DFT results

Pm3Nb2N6 in I4/mmm by r²SCAN -> shear modulus 86 GPa, Young's modulus (Y) 221 GPa
Ni<sub>4</sub>Sb in #87 by r²SCAN -> shear modulus 59 GPa, Young's modulus (Y) 162 GPa
Ca<sub>8</sub>As<sub>5</sub>Br in #82 by r2SCAN+rVV10 -> volume 25.4 Å3/atom
MnOs in P-6m2, double counting: fixed, bands: r2scan, kelvin: 600 by r2SCAN+DMFT at 600 K with a fixed double counting -> magnetic-ion character at the poorer band edge in DMFT, set to 0 if gapless or if a wide band determines the gap 0.00 %
wurtz-stannite CdLi<sub>2</sub>GeO<sub>4</sub> by r²SCAN -> volume 11.6 Å3/atom; vs lab value: volume 11.65 Å³/atom (diffraction)
Ag2Au3 in P4/m by r²SCAN -> incompressibility 133 GPa
Bi<sub>2</sub>Li<sub>8</sub>Te in #71 by r²SCAN -> formation enthalpy -0.76 eV atom⁻¹
AgTe<sub>5</sub>(0 1 1) surface in #63 by r2SCAN+rVV10 -> work function 4.93 eV
defect chalcopyrite Ga<sub>2</sub>ZnTe<sub>4</sub> by DD-r2SCANH with spin-orbit coupling -> theoretical bandgap energy 1.64 eV; vs lab value: band gap 1.35 eV (defect chalcopyrite, 298 K, structure uncertain)
hexagonal RuScSi by r²SCAN -> formation enthalpy -0.97 eV atom⁻¹
ordered CaTe<sub>0.8</sub>S<sub>0.2</sub> in #71 by derived from diffusion Monte Carlo on cohesion (with LDA's fixed nodes) and from the RPA on formation and cohesion (on r2SCAN's orbitals) -> cohesive-energy deficit in the random-phase approximation (RPA) 0.27 eV atom⁻¹
Zr<sub>2</sub>ScN<sub>3</sub> in #12 by r²SCAN -> magnetization M 0.00 μ_B/atom
Li2SnF6 in P-31m by HSE06 -> theoretical minimum direct band gap 7.85 eV
AgMgLa in #189 by revTPSS -> formation enthalpy -0.23 eV atom⁻¹
Cu<sub>2</sub>As<sub>2</sub>O<sub>7</sub> in #15 by r²SCAN -> formation enthalpy -1.11 eV atom⁻¹
MoW<sub>4</sub>O<sub>12</sub> in #139 by r²SCAN -> crystal density 8.17 g cm⁻³, E<sub>hull</sub> (compound itself excluded from the hull) 156 meV atom⁻¹, energy of cohesion 6.27 eV atom⁻¹, D(E<sub>F</sub>) 0.29 per eV per atom
AlTiZr in #194 by r²SCAN -> incompressibility 113 GPa
Nd$_{6}$RuO$_{12}$ in R-3 by r²SCAN -> crystal density 6.69 g cm⁻³, E<sub>hull</sub> (compound itself excluded from the hull) 36 meV atom⁻¹
RhFeZr<sub>4</sub> in #97 by r²SCAN -> shear modulus 15 GPa, Young's modulus (Y) 42 GPa
ordered ZnSe<sub>0.75</sub>S<sub>0.25</sub> in #160 by r²SCAN -> theoretical bandgap energy 1.91 eV
CrAlCa<sub>2</sub>O<sub>5</sub> in #46 by r2SCAN+U -> largest atomic magnetic moment 2.35 μ_B, magnetization 0.00 T, magnetic energy difference ΔE = E<sub>other</sub> − E<sub>FM</sub> (lowest-energy other order) -85 meV per magnetic atom
Ti<sub>2</sub>BiNaO<sub>6</sub>(01-12) surface in #146 by r²SCAN -> γ<sub>surf</sub> 0.90 J m-2
ZrPbO<sub>4</sub>(1 1 4) surface in #88 by r²SCAN -> γ<sub>surf</sub> 1.23 J m-2
Rb2LiSbCl6 in No. 225, gap: G0W0, wavelength: 589, thickness: 500 by r2SCAN with independent particles and G0W0's gap, where absorption reaches 1 per μm (remark: by direct transitions alone, 0.39 eV above the indirect gap) -> optical absorption edge taken at α = 1 μm⁻¹ 5.44 eV